DFT results

Ru2IrO6 [P-3m1] by PBEsol+DMFT → highest long-lived on-site d-electron moment in the paramagnetic (PM) phase 0.107 Bohr magnetons, largest instantaneous d-shell magnetic moment 1.276 Bohr magnetons, quasiparticle mass enhancement 1.083
Zn4S3Te [R3m] by HSE12s+SOC → calculated VBM–CBM gap 0.89 eV
HfZrCTe [P63mc, hexagonal], neutral C_i center, vs. pure elements, 32 atoms/cell by HSE06 (remark: doubtful: it includes the strain energy of another functional's geometry) → ΔEf 2.13 eV
Zr5Al3 [I4/mcm, tetragonal] by r2SCAN → E_f -0.42 eV per atom; vs measured: formation enthalpy -384 kJ/mol (Knudsen effusion)
TiWN2 [P3m1], neutral Ti vacancy (site 2 of 2), 32-atom cell by HISS → electronic density of states near the Fermi level (within about 0.4 eV) 0.335 states/eV per atom
Mn3Fe5(11-20) [R-3m, rhombohedral], slab thickness = 4.8 Å by MEAM (force field) → γ_surf 2.00 J/m2
MgAu3Zn4(010) [C2/m, monoclinic], slab thickness = 5.5 Å by PBEsol → calculated VBM–CBM gap 0.00 eV
Li2CoSnS4 [Pc, monoclinic] by r2SCAN+rVV10 → maximum local spin moment 2.462 Bohr magnetons